Crystal & Symmetry & System & Theory & Remark & Result & experiment \\
\hline
MgV$_{4}$O$_{5}$ & C2/m & - & r2SCAN+U & - & volume 10.0 Å³ per atom & - \\
TiMnP & Pnma & - & r2SCAN & - & largest atomic moment 2.33 μB; magnetisation 0.61 T; size of the spin polarisation at Fermi level 54 %; lead of parallel spins over the best other order 38 meV per magnetic atom & - \\
KCrSe$_{2}$ & R$\bar{3}$m & - & r2SCAN & the magnetic order is undecided & largest atomic moment 3.01 μB; magnetisation 0.37 T; lead of parallel spins over the best other order 0.0 meV per magnetic atom & saturation moment per atom 0.6825 μB (in a saturating field, 2 K, vibrating-sample magnetometry) \\
Li$_{3}$Pd$_{4}$In$_{4}$ & Pm & - & r2SCAN+rVV10 & - & formation energy -0.54 eV per atom & - \\
divanadium phosphide & Pmmn & - & r2SCAN & - & formation energy -0.85 eV per atom & - \\
Rb$_{2}$Sr$_{2}$NF$_{3}$ & R$\bar{3}$m & start: HSE06 & GW (G0W0 from HSE06) & - & calculated band gap 3.11 eV & - \\
Na$_{2}$Ni$_{3}$O$_{6}$ & C2/m & - & r2SCAN & - & density 4.65 g/cm³; energy above competing phases -2 meV/atom; cohesive energy 4.33 eV/atom & - \\
Ca$_{5}$Ti$_{3}$F$_{16}$ & R$\bar{3}$m & - & r2SCAN & - & calculated band gap 1.73 eV & - \\
ScMnCo$_{2}$Ge$_{2}$ & Pmn2$_{1}$ & - & r2SCAN & - & lead of parallel spins with both orders on one structure -22.7 meV per magnetic atom; change of the lead of parallel spins for each 1% more volume -4.35 meV per magnetic atom; excess volume of parallel spins over the opposed order -2.00 %; size of the moments with parallel spins over that in the opposed order 0.82 & - \\
Y2Co3Si5 & C2/c & - & r2SCAN & the magnetic order is undecided & magnetic moment 0.00 μB per atom & - \\
zeta-dimanganese nitride & - & - & r2SCAN & - & density 6.12 g/cm³ & Mn2N (phase not stated): density 6.51 g/cm³ (X-ray) \\
BaNi$_{2}$BeGe & Pnma & - & r2SCAN+rVV10 & - & density 5.80 g/cm³; energy above competing phases 218 meV/atom; cohesive energy 4.29 eV/atom; states at Fermi level 0.37 per eV per atom & - \\
VW$_{2}$AlB$_{4}$ & Pmmm & non-spin-polarized & r2SCAN & - & formation energy -0.48 eV per atom & - \\
U$_{3}$Bi$_{2}$N$_{2}$ & I4/mmm & - & PBE & - & largest atomic moment 2.63 μB; magnetisation 0.46 T; size of the spin polarisation at Fermi level 95 %; lead of parallel spins over the best other order 35 meV per magnetic atom & - \\
KSi$_{2}$N$_{3}$ & Imm2 & - & r2SCAN+rVV10 & - & magnetic moment 0.00 μB per atom & - \\
LaNi$_{4}$B$_{4}$ & P4$_{2}$/n & - & r2SCAN & - & formation energy -0.40 eV per atom & - \\